Simulation summary

B3LYP run on low quartz (silica) finished: computed smallest direct gap = 8.246 eV; vs experiment: SiO2 (P42/mnm): optical gap = 8.75 eV (single crystal, 290 K, optical absorption threshold)
HSE06@PBE run on Cs2SnI6 (Fm-3m), +1% biaxial strain in the (110) plane finished: computed smallest direct gap = 0.979 eV
GW (G0W0 from PBE) run on cubic zirconium dioxide (Fm-3m) finished: computed smallest direct gap = 5.338 eV; vs experiment: ZrO2 (monoclinic, P21/c): smallest direct gap = 5.3 eV (electron energy loss spectroscopy)
GGA-PBE run on ordered Sc0.75In0.25N (P-43m), (111) biaxial strain, ε∥ = +1%, ε⊥ = 0 finished: computed smallest direct gap = 2.081 eV
DFT-LDA run on TlI, sheet, +6% biaxial strain in its plane finished: computed smallest direct gap = 2.590 eV
AM05 run on scandium niobate (ScNbO4) (P-4m2) finished: computed smallest direct gap = 2.102 eV; vs experiment: ScNbO4 (monoclinic wolframite-type, P2/c): band gap = 4.8 eV (powder, UV-vis diffuse reflectance)
GGA-PBE run on GaLiSTe (Pm), cell parameters taken from InGaSTe finished: computed smallest direct gap = 0.611 eV
r²SCAN run on tungsten(VI) oxide (WO3) (P4/nmm), at 8 GPa finished: computed smallest direct gap = 0.961 eV; vs experiment: WO3 (P21/c) at ambient pressure: smallest direct gap = 3.5 eV (direct optical gap, photoelectrochemical)